Simulation summary

Compound  Symmetry  Case  Theory  Remark  Volume [Å³ per atom]  experimental value
gamma-sodium ferrite  -  started as P41212  PBEsol  not the ground state  14.0  NaFeO2 (Pna21): volume = 13.60 Å³/atom (diffraction)
SnNbCa2O6  P4/mmm  -  PBEsol  -  12.9  -
CoMnS  F-43m  at 6 GPa  PET-OMat-S (machine-learned potential)  -  12.9  -
ordered Mg0.4Cd0.2Zn0.4O  R3m  -3% uniaxial strain along [0001]  r²SCAN  -  12.5  -
Al4Zr8CN3  P-3m1  -  r²SCAN  -  16.6  -
thiospinel Ti2CuS4  -  -1% biaxial strain in the (001) plane  MACE-MPA-0 (machine-learned potential)  -  17.9  unstrained Ti2CuS4 (Fd-3m): volume = 17.89 Å³/atom (293 K, diffraction)
Sn2LaNaO6  Fm-3m  at 10 GPa  r²SCAN  -  12.5  -
strontium aluminum niobate (Sr2AlNbO6)  P4/mmm  -1.6% biaxial strain in the (001) plane  optB88-vdW  -  12.0  -
KSbN2O8  R-3  -3% biaxial strain in the (0001) plane  PET-OMat-S (machine-learned potential)  -  11.9  -
trigonal tellurium  -  -1.6% biaxial strain in the (0001) plane  rev-vdW-DF2  -  32.8  unstrained Te (P3121): volume = 33.94 Å³/atom (diffraction)
ordered Ge0.25Si0.75O2  P321  -1% biaxial strain in the (0001) plane  PBEsol  -  16.0  -
Bi4SeS  P3m1  -  rev-vdW-DF2  -  30.2  -
CeNi4Cd  F-43m  -1.5% uniaxial strain along [001]  PET-OMat-S (machine-learned potential)  -  14.7  unstrained CeNi4Cd (F-43m): volume = 14.72 Å³/atom (diffraction)
HgSnSeTe  Pmm2  +1.5% uniaxial strain along [010]  PBE+SOC  -  30.0  -
ordered LiTa0.5Nb0.5O3  R3  +2% biaxial strain in the (0001) plane  PBEsol  -  10.8  -
InAgRb2Br6  Fm-3m  +2.4% biaxial strain in the (001) plane  PET-OMat-S (machine-learned potential)  -  35.4  -
KCaZrTaO6  F-43m  -  AM05  -  13.2  -
Al2PSb  R3m  at 4 GPa  PBE+D3(BJ)  -  23.1  -
ordered Ge0.625Si0.375  P3m1  -  PBEsol  -  21.8  -
NiPd2Co  Pmm2  -  MACE-MPA-0 (machine-learned potential)  -  13.4  -
SnInAu3Ni3  Pmm2  -  PET-OMat-S (machine-learned potential)  -  17.5  -
B2 cobalt monoaluminide  -  +1% biaxial strain in the (001) plane  PBE  -  11.7  -
ordered Ge0.3Si0.7  Cm  -2% biaxial strain in the (100) plane  GFN1-xTB (tight binding)  -  22.1  -
ordered AlP0.6As0.4  I-4m2  -  GFN1-xTB (tight binding)  -  21.5  -
HgSrBaAs2  P3m1  -  PBEsol  -  29.8  -
MgO  P63mc  -  SevenNet-0 (machine-learned potential)  -  12.3  MgO (Fm-3m): volume = 9.34 Å³/atom (diffraction)
ordered AlP0.2As0.8  R3m  -  GFN1-xTB (tight binding)  -  21.6  -
NiPdGe2  Pmc21  -  PET-OMat-S (machine-learned potential)  -  15.1  -
Ni5La8B12  C2/m  -  PBE  -  17.2  -
Ge2As2Te5  P-3m1  -3% biaxial strain in the (0001) plane  LDA  -  25.3  -
palladium (Pd)  -  -  r²SCAN  -  15.0  volume = 14.71 Å³/atom (diffraction)
Ni4PdPtFe2  Pmmm  -  PBEsol  -  11.9  -